Simulation summary

[DFT (LDA)] CuP in Cmcm (remark: doubtful): average DOS within approximately ±0.2 eV of the Fermi level = 0.391 states/eV per atom, avg. Fermi velocity vF = 6.948 10⁵ m/s
[BEEF-vdW] monoclinic Zr2SSe2Te in No. 6: enthalpy of formation = -1.29 eV/atom
[DFT (LDA)] Ag4Au2TaNbS8 in P-4m2, -2% biaxial strain in the (001) plane: calculated E_gap = 0.94 eV
[DFT (r2SCAN)] LaCoAl6 in P4/mmm: mass density = 4.032 g cm⁻³, mean nearest-neighbour (NN) spacing = 2.574 angstrom, cell length a = 4.205 angstrom, length of lattice vector c = 8.378 angstrom, Co-site bond length averaged over the 8 nearest neighbours = 2.470 angstrom
[M06-2X] BaSe3 in Cmcm: calculated minimum direct band gap = 3.081 eV [observed: BaSe3 (P-421m): smallest direct gap = 1.7 eV (powder, optical absorption edge)]
[mBEEF] orthorhombic Al4NAs3 in No. 38, +0.5% equibiaxial strain in (001): volume per atom = 19.2 Å³ per atom
[DFT (PBEsol)] LiBSnO4 in I-4: enthalpy of formation = -2.05 eV/atom
[DFT (r2SCAN)] lithium niobate-type magnesium titanate, +2% [11-20] uniaxial strain: avg. transverse strain εT = -0.535 %
[DFT (PBEsol)] ZrVRu2 in Fm-3m: elastic tensor component C44 = 65.24 GPa, intraband plasma frequency ωp (isotropic average) = 3.690 eV, orientationally averaged ρλ figure of merit = 11.15 10⁻¹⁶ Ω m², polycrystalline Poisson's ratio ν (Hill average) = 0.366, speed of sound (longitudinal, polycrystalline) = 5.746 km s⁻¹, shear sound speed (polycrystalline) = 2.645 km s⁻¹
[DFT (PBEsol)] cubic Hf4N in No. 221, -2.25% [001] uniaxial strain: average DOS within approximately ±0.2 eV of the Fermi level = 0.850 states/eV per atom, strain energy = 5.688 meV per atom, uniaxial stress (tension positive) = -4.704 GPa
[optPBE-vdW] monoclinic PtSSe in No. 12, +2.4% equibiaxial strain in (100): strain energy = 12.95 meV per atom, mean in-plane stress σ∥ (positive = tensile) = 3.806 GPa
[hybrid DFT (HSE06)] tetragonal CaScTiPt2 in No. 119: compression modulus = 107 GPa
[vdW-DF3-opt2] tetragonal AuAs in No. 139, same cell size and shape as AuSb: average DOS within approximately ±0.2 eV of the Fermi level = 0.526 states/eV per atom, avg. Fermi velocity vF = 7.936 10⁵ m/s
[PET-OMAD-S (machine-learned potential)] tetragonal ordered Li3Sb0.5As0.5 in No. 129, 2:2 superlattice: volume per atom = 15.6 Å³ per atom
[HSEsol] tetragonal RbIn4 in No. 139 (remark: without LO-TO splitting): highest-frequency Γ mode without LO–TO splitting = 162 cm^-1
[hybrid DFT (HSE06)] Ba2SrLaO4 in C2/m: calculated E_gap = 0.00 eV